Calculated properties

1. GaSi2 [P-3m1]: DFT-LDA mean Fermi velocity ⟨v$_F$⟩ 12.53 10⁵ m/s
2. ordered Hg$_{0.5}$Cd$_{0.5}$S$_{0.75}$Se$_{0.25}$ [P3m1, no. 156]: SevenNet-l3i5 (machine-learned potential) (remark: without LO-TO splitting) ω$_{max}$(Γ) 270 1/cm
3. VW$_2$ [Fmmm, no. 69], +1.6% biaxial strain in the (001) plane, other dimensions held: GGA-PBEsol mean nearest-neighbour (NN) spacing 2.646 Å, shortest W–neighbor distance in the first coordination shell 2.646 Å, longest W bond length in the first coordination shell 3.173 Å
4. ordered YPtAs$_{0.5}$Sb$_{0.5}$ [R3m, no. 160]: r2SCAN+rVV10 formation energy per atom -1.31 eV/atom
5. wurtzite AlSb [P63mc], +2.4% biaxial strain in the (0001) plane, other dimensions held: GGA-PBEsol mean nearest-neighbour (NN) spacing 2.703 Å, shortest Sb–neighbor distance in the first coordination shell 2.703 Å, longest Sb bond length in the first coordination shell 2.717 Å
6. VSbCl [P3m1, no. 156]: PBE+D3(BJ) (remark: not the ground state) mean Fermi velocity ⟨v$_F$⟩ 1.917 10⁵ m/s, largest local spin magnetic moment μ$_{spin}$ 0.965 μ_B
7. TiMo$_2$NbS$_8$ [P3m1, no. 156], -1% biaxial strain in the (0001) plane: PBE+D3(BJ) average volume per atom 17.5 A^3/atom
8. Ta$_2$O$_5$ [Pmm2, no. 25], +0.75% shear strain between [001] and [100]: r²SCAN average electron effective mass 0.59 m₀
9. LiFePO4 [Pnma], +1.6% biaxial strain in the (100) plane: GGA-PBE (remark: not the ground state) magnetic moment per atom 0.57 μB per atom [expt.: unstrained LiFePO4 (orthorhombic olivine, Pnma): saturation moment per atom = 0.6286 μB (single crystal, in a saturating field, 5 K, pulsed-field magnetization)]
10. PbGeC$_2$ [P$\bar{4}$m2, no. 115], -2% uniaxial strain along [110]: GGA-PBE energy relative to the unstrained structure 2.887 meV/atom, σ (uniaxial, tension positive) -2.912 GPa
11. TiWCP [P-6m2], +1% uniaxial strain along [0001]: GGA-PBE average volume per atom 12.6 A^3/atom
12. Co4Cu [Cm], -1% uniaxial strain along [100]: GGA-PBEsol lattice parameter a 8.989 Å, b lattice parameter 2.477 Å, c 9.434 Å, calculated density 9.472 g/cc, mean nearest-neighbour (NN) spacing 2.424 Å, shortest Cu–neighbor distance in the first coordination shell 2.435 Å
13. h-BN [P63/mmc]: DFT-LDA ΔE relative to P$\bar{6}$m2 2.16 meV/atom, Voigt–Reuss–Hill shear modulus 95.08 GPa, Hill Young's modulus E$_H$ 232.1 GPa, Poisson's ratio from the Hill-averaged bulk and shear moduli 0.221 [expt.: Young's modulus = 85.91 GPa (hexagonal, ceramic, 296 K, hot-pressed, anisotropic, parallel direction), Poisson's ratio = 0.2 (hexagonal (h-BN)); BN (zincblende, F-43m): shear modulus = 399 GPa (single crystal, Brillouin scattering)]
14. Hf2CN [C2/m], C2/m order: DFT-LDA (remark: doubtful: it includes the strain energy of another functional's geometry) formation energy per atom -1.64 eV/atom
15. InSe, sheet, -0.75% biaxial strain in its plane: GGA-PBE IP 5.99 eV
16. Li$_2$TaAsO$_6$ [R$\bar{3}$, no. 148]: PET-OMAD-S (machine-learned potential) Voigt–Reuss–Hill shear modulus 107.0 GPa, Hill Young's modulus E$_H$ 263.5 GPa, elastic stiffness c11 292.4 GPa, elastic stiffness c12 55.15 GPa, elastic stiffness c13 124.5 GPa, elastic stiffness c33 288.7 GPa